r2SCAN+rVV10 gives rhombohedral Na2Ba3O4 (sodium barium oxide) in R-3m a density of 5.19 g/cm³, an energy above competing phases of 4 meV/atom and a cohesive energy of 4.60 eV/atom.
HSE06+D3 gives orthorhombic Ag2Rb2TeS in Pmma a computed band gap of 1.7 eV.
DFT-r2SCAN predicts that Zn9In(CN2)10 in P1 has a bulk modulus of 63 GPa.
DFT-r2SCAN predicts that cubic Ba4Ga3TcO12 (barium gallium technetium oxide) in Im-3m has a net moment of 0.0 μB per atom.
r2SCAN+U gives Ba3CaLa2Fe6O16 in P4mm a density of 6.00 g/cm³ and an energy above competing phases of 17 meV/atom.
DFT-HSE06 gives monoclinic Ga2Cr11S16 (gallium chromium sulfide) in C2/m a computed band gap of 0.0 eV.
the study of adsorption in HSE06 (starting from r2SCAN's structures) predicts that a (111) slab of cubic Cu3Ge (copper germanide) in Pm-3m has an adsorption energy of S by HSE06 of -0.46 eV.
r2SCAN+rVV10 predicts that orthorhombic La3AsTe3 in Pnma has an elongation of the equilibrium shape of 1.04, a flatness of the equilibrium shape of 1.24, a share of the equilibrium shape on its main form of face of 22 %, a mean surface energy of the equilibrium shape of 0.69 J/m², a formation energy of a 5 nm particle of -1.597 eV per atom and a sphericity of the equilibrium shape of 0.94.
DFT-r2SCAN gives monoclinic PbO2 (lead oxide) in P2_1/c a volume of 14 Å³ per atom. In experiments on PbO2 (P42/mnm), the volume is 13.88 Å³/atom (diffraction).
DFT-r2SCAN gives tetragonal Zr4BN in P4_122 a density of 6.13 g/cm³, an energy above competing phases of 43 meV/atom, a cohesive energy of 6.54 eV/atom and a states at Fermi level of 0.32 per eV per atom.
the study of a defect in HSE06 (with r2SCAN+rVV10's lattice and size correction) gives O vacancy in Hg2OCl2 in P-1 a defect's donor level by HSE06, below the conduction-band bottom of 1.83 eV and a distance of the O vacancy's deepest level from a band edge, by HSE06 of 0.88 eV.
DFT-r2SCAN predicts that trigonal Al2Ca2Ge2Te in P3m1 (elements: metals) has an energy of the cheapest swap of two unlike atoms of 2.20 eV.
DFT-r2SCAN predicts that Rb3Ba5TiNb2VO15(O2) in P1 has an energy of formation of -2.9 eV per atom.
DFT-r2SCAN gives a (111) slab of orthorhombic Ca2Al2O5 (calcium aluminum oxide) in Pmna (remark: perhaps lowered by a distortion) a surface energy of 0.7 J/m².
DFT-r2SCAN gives monoclinic Ni11Ir2B12 (nickel iridium boride) in C2/m a net moment of 0.0 μB per atom.
DFT-r2SCAN gives tetragonal Ti3Ge (titanium germanide) in I-4 an energy of formation of -0.5 eV per atom.